{"compound": "C5H6N2O5", "space_group": "P-1, no. 2", "method": "GW (G₀W₀@r2SCAN)", "calculated lowest direct band-gap energy E_dir [eV]": 5.356}
{"compound": "Ca2AlNS2", "space_group": "Cmc21, no. 36", "method": "r2SCAN+rVV10", "calculated lowest direct band-gap energy E_dir [eV]": 3.531}
{"compound": "YCuSTe", "space_group": "P21/c", "system": "+1.5% shear strain between [010] and [100]", "method": "HSE06", "calculated lowest direct band-gap energy E_dir [eV]": 1.179, "hole conductivity effective mass (directional harmonic mean) [m₀]": 0.435, "energy relative to the unstrained structure [meV per atom]": 0.543, "shear stress τ [GPa]": 0.533}
{"compound": "SC16 GaAs", "space_group": "Pa-3, no. 205", "system": "+1% uniaxial strain along [110]", "method": "HISS", "calculated lowest direct band-gap energy E_dir [eV]": 0.292, "energy relative to the unstrained structure [meV per atom]": 0.982, "σ_uniaxial (tensile > 0) [GPa]": 1.460, "experiment": "unstrained GaAs (zincblende, F-43m): band gap 1.43 eV"}
{"compound": "Au2SiSe3", "space_group": "Cmc21", "system": "on the lattice of Ag2SiSe3", "method": "B1WC", "calculated lowest direct band-gap energy E_dir [eV]": 2.383}
{"compound": "WMo2S5Te", "space_group": "P3m1, no. 156", "method": "HSE12", "calculated lowest direct band-gap energy E_dir [eV]": 1.268}
{"compound": "HfGeO4", "space_group": "C2/m, no. 12", "system": "on the lattice of TiGeO4", "method": "PBEsol", "calculated lowest direct band-gap energy E_dir [eV]": 4.133}
{"compound": "C5H6N2O4", "space_group": "P-1", "method": "HSE06+D3", "calculated lowest direct band-gap energy E_dir [eV]": 4.996}
{"compound": "Ta3N5", "space_group": "Cmcm", "system": "+6.75% shear strain between [001] and [010]", "method": "PBE0", "calculated lowest direct band-gap energy E_dir [eV]": 3.064}
{"compound": "Pb4CdS2Se3", "space_group": "R-3m, no. 166", "system": "on the lattice of Pb4MgS2Se3", "method": "optB88-vdW", "calculated lowest direct band-gap energy E_dir [eV]": 0.567}
{"compound": "Ga2S3", "space_group": "I41md", "method": "HSE06", "calculated lowest direct band-gap energy E_dir [eV]": 3.737, "experiment": "Ga2S3 (monoclinic, Cc): band gap 3.05 eV (single crystal, 300 K, thermoreflectance)"}
{"compound": "CuLuTe2", "space_group": "R-3m, no. 166", "method": "HSE06", "calculated lowest direct band-gap energy E_dir [eV]": 2.160, "hole conductivity effective mass (directional harmonic mean) [m₀]": 0.236}
{"compound": "C7H4Br2Se", "space_group": "P21/m, no. 11", "method": "RS-DDH", "calculated lowest direct band-gap energy E_dir [eV]": 2.346}
{"compound": "BaZrN2", "space_group": "P4/nmm", "method": "HSE06", "calculated lowest direct band-gap energy E_dir [eV]": 2.117, "hole conductivity effective mass (directional harmonic mean) [m₀]": 0.532, "experiment": "smallest direct gap 1.99 eV (298 K, diffuse reflectance)"}
{"compound": "C6H14Se5", "space_group": "C2, no. 5", "system": "at 3 GPa", "method": "HSE12s", "calculated lowest direct band-gap energy E_dir [eV]": 4.093}
{"compound": "Hg2Cd4S3Se3", "space_group": "P3m1", "system": "+1.6% biaxial strain in the (0001) plane", "method": "evGW0@r2SCAN", "calculated lowest direct band-gap energy E_dir [eV]": 0.771}
{"compound": "MgZnSSe", "space_group": "R3m, no. 160", "method": "vdW-DF-cx", "calculated lowest direct band-gap energy E_dir [eV]": 1.598}
{"compound": "PbSnO3", "space_group": "I4/mcm, no. 140", "system": "+0.75% biaxial strain in the (001) plane", "method": "r2SCAN", "calculated lowest direct band-gap energy E_dir [eV]": 2.572, "experiment": "unstrained PbSnO3 (Fd-3m): band gap 2.8 eV (powder, UV-vis diffuse reflectance)"}
{"compound": "Bi2O2Se", "space_group": "I4/mmm, no. 139", "system": "+1.5% uniaxial strain along [100]", "method": "r2SCAN", "calculated lowest direct band-gap energy E_dir [eV]": 1.593}
{"compound": "SrPdO3", "space_group": "P63/mmc, no. 194", "method": "DD-r2SCANH", "calculated lowest direct band-gap energy E_dir [eV]": 3.912}
{"compound": "fcc Ar", "space_group": "Fm-3m", "system": "at 2 GPa", "method": "rVV10", "calculated lowest direct band-gap energy E_dir [eV]": 8.684, "experiment": "Ar (solid, Fm-3m) at ambient pressure: band gap 14.17 eV (Wannier exciton series limit, exciton absorption spectra)"}
{"compound": "Pb6STe5", "space_group": "C2/m, no. 12", "system": "+1% biaxial strain in the (010) plane", "method": "r2SCAN", "calculated lowest direct band-gap energy E_dir [eV]": 1.037}
{"compound": "epsilon-FeSi", "space_group": "P213", "system": "-4.5% biaxial strain in the (110) plane, other dimensions held", "method": "HSE06", "calculated lowest direct band-gap energy E_dir [eV]": 1.460, "50th-percentile optical transition energy [eV]": 4.944, "energy relative to the unstrained structure [meV per atom]": 99.33, "mean biaxial stress (tension positive) [GPa]": -37.33, "experiment": "unstrained FeSi (cubic FeSi (B20), P213): smallest direct gap 0.07 eV (single crystal, 7 K, spectroscopic ellipsometry)"}
{"compound": "C8H10", "space_group": "Pbca, no. 61", "system": "-4.5% biaxial strain in the (100) plane, other dimensions held", "method": "HSE06+D3", "calculated lowest direct band-gap energy E_dir [eV]": 7.023}